DFT results

formula  symmetry  functional  remark  formation energy [eV/atom]  measured
GaAlP2  P3m1  PET-OMat-S (machine-learned potential)  -  -0.5  -
monoclinic BaGa₂As₂  #14  WC  doubtful: it includes the strain energy of another functional's geometry  -0.7  -
monoclinic Al₆TeSe₂S₃  #8  RPBE+D3  doubtful: it includes the strain energy of another functional's geometry  -0.7  -
cubic Zn₃P₂  #206  DFT-PBEsol  -  -0.1  Zn3P2 (P42/nmc): formation enthalpy -0.33 eV/atom (298 K, thermochemical tables)
hexagonal SiAs₂O₇  #176  MACE-MPA-0 (machine-learned potential)  -  -1.7  -
Y4PO4Cl  C2/m  SevenNet-0 (machine-learned potential)  -  -3.0  -
MgCu2-type ZrFe₂  -  DFT (r2SCAN)  doubtful: it includes the strain energy of another functional's geometry  -0.2  formation enthalpy -75 kJ/mol
hexagonal Mn₆Sn₄C  #194  DFT-PBE  -  0.0  -